According to PBE, the LaRu$_{2}$As$_{2}$(100) surface (I4/mmm, #139) (film thickness 6.3 Å) has a calculated band gap of 0.00 eV. When bulk LaRu2As2 (I4/mmm) is measured, the band gap is 0 eV (a metal, no gap).